Formula; Symmetry; Case; Theory; Calculated minimum direct band gap [eV]; observed
columbite-type tin dioxide; -; -; DSH; 4.326; SnO2 (Pbcn): band gap 3.74 eV (film, optical transmission)
rhombohedral MgZn4Se3Te2; R3m, #160; -; B3LYP; 1.781; -
monoclinic Ga2S3; Cc; +2.4% biaxial strain in the (001) plane; HSE06; 2.923; unstrained Ga2S3 (Cc): band gap 3.2 eV
chalcopyrite ZnSiP2; I-42d; +0.5% biaxial strain in the (001) plane; HSE06; 1.948; unstrained ZnSiP2 (I-42d): smallest direct gap 2.96 eV (298 K)
AlBP2; P3m1; -; mBEEF; 1.770; -
orthorhombic aluminium sulfide; Imm2, #44; -; PBEsol; 1.837; Al2S3 (α, P61): band gap 4.1 eV (300 K)
wurtzite BeO; P63mc; -1.5% uniaxial strain along [0001]; HSE06; 9.582; unstrained BeO (wurtzite, P63mc): band gap 10.6 eV
rhombohedral MgPb2Ge2S5; R3m, #160; -; r2SCAN; 0.721; -